Simulation summary

Co₂BeB₂ (P4/mbm) by r2SCAN -> V/N 7.7 Å³ per atom
pyrolusite (MnO₂) by HSE06 -> maximum local moment m_max 2.52 μB, net magnetization 0.00 T, energy of the lowest non-ferromagnetic order relative to the ferromagnetic state -31 meV per magnetic atom [experiment: ordered moment = 2.34 μB (for Mn)]
Ti₂Ni₅Pt (C2/m) by r2SCAN -> mass per unit volume 10.04 g/cc, energy relative to the most stable decomposition products 14 meV per atom, cohesive energy (E_coh) 5.34 eV/atom, total density of states (TDOS) at EF 0.19 per eV per atom
KMn₂AsS (I4mm) by HSE06 -> calculated direct gap Eg^dir 1.89 eV
KPt2Ge2 (I4/mmm) by r2SCAN -> heat of formation -0.48 eV/atom
CaTh₂I₆ (P3̄m1) by r2SCAN+rVV10 -> V/N 37.7 Å³ per atom
RbCuS (P6₃/mmc), gap: HSE06, wavelength: 589, thickness: 500 by r2SCAN+rVV10 with independent particles and HSE06's gap, where absorption reaches 1 per μm -> optical absorption edge taken at α = 1 μm⁻¹ 1.59 eV
MgNbO₃ (R32) by r2SCAN -> V/N 10.9 Å³ per atom
TiSi₂O₆ (P1̄) by r2SCAN+rVV10 -> rigidity modulus 35.5 GPa, E 89.3 GPa
Rb₃Mn₂F₉ (R3̄m) by r2SCAN+U+rVV10 (remark: the magnetic order is undecided) -> maximum local moment m_max 3.38 μB, net magnetization 0.45 T, magnitude of the spin polarisation P at the Fermi energy 100 %, energy of the lowest non-ferromagnetic order relative to the ferromagnetic state 0.0 meV per magnetic atom
β-MnS (F4̄3m) by r2SCAN -> total magnetic moment per atom 0.00 μB per atom
RbK3S2 (R3m) by r2SCAN -> total magnetic moment per atom 0.00 μB per atom
LaNi₂Al₅ (Immm) by r2SCAN -> rigidity modulus 66.8 GPa, E 164 GPa
Li₅GaO₄ (P4̄m2) by r2SCAN -> V/N 9.6 Å³ per atom [experiment: Li5GaO4 (Pbca): volume = 9.60 Å³/atom (diffraction)]
BaCu₈P₄ (I4/m) by PET-MAD corrected by r2SCAN -> volumetric enthalpy of fusion (based on cold-crystal density) 1.68 kJ/cm³
NaBO2 (P21) by r2SCAN+rVV10 -> calculated direct gap Eg^dir 5.80 eV
LiCaRh2In2 (P21/m) by r2SCAN -> mass per unit volume 6.64 g/cc, energy relative to the most stable decomposition products 92 meV per atom, cohesive energy (E_coh) 3.66 eV/atom, total density of states (TDOS) at EF 0.39 per eV per atom
TlNiCl₃ (Pm3̄m) by r2SCAN+U+rVV10 -> V/N 22.2 Å³ per atom
V₇O₃ (C2/m) by r2SCAN -> maximum local moment m_max 1.69 μB, net magnetization 0.00 T, magnitude of the spin polarisation P at the Fermi energy 0.0 %
rock salt LuTe by r2SCAN+rVV10 -> heat of formation -1.27 eV/atom
Pd₂SbTe (P6̄m2) by the RPA on formation and cohesion (on PBEsol's orbitals) -> ΔEf^RPA -0.41 eV/atom, cohesive energy in the random-phase approximation 3.39 eV/atom
RbXeF₅ (Cm) by r2SCAN -> mass per unit volume 3.98 g/cc, energy relative to the most stable decomposition products 6 meV per atom, cohesive energy (E_coh) 2.15 eV/atom
SmRh2Si2 (I4/mmm) by PBE (remark: 4f moments left out) -> total magnetic moment per atom 0.00 μB per atom
Ag₂PdBr₆ (C2/m) by HSE06 with spin-orbit coupling -> ΔEg (smallest vertical gap minus band gap, HSE06 with SOC) 0.23 eV, Eg(HSE06) − Eg(HSE06+SOC) 0.01 eV
Ba5NiZn2 (Fmmm) by r2SCAN -> calculated band gap 0.00 eV
pyrite-type CdS₂ by r2SCAN+rVV10 -> rigidity modulus 28 GPa, E 73 GPa
K₂MnO₃ (Cmcm) by r2SCAN+U -> V/N 15.2 Å³ per atom
Ca₇Si₂Sb₂ (R3̄m) by r2SCAN -> heat of formation -0.84 eV/atom
RaAg2Si2 (I4/mmm) by r2SCAN -> total magnetic moment per atom 0.00 μB per atom
TlHgF₃ (Pm3̄m), compare: mixture by RPBE -> RPBE equilibrium volume 20.84 Å³ per atom, RPBE formation energy -1.455 eV/atom
La₂YP₂ (I4mm) by r2SCAN -> total magnetic moment per atom 0.00 μB per atom
CdPdF₆ (R3̄) by r2SCAN -> rigidity modulus 18 GPa, E 45 GPa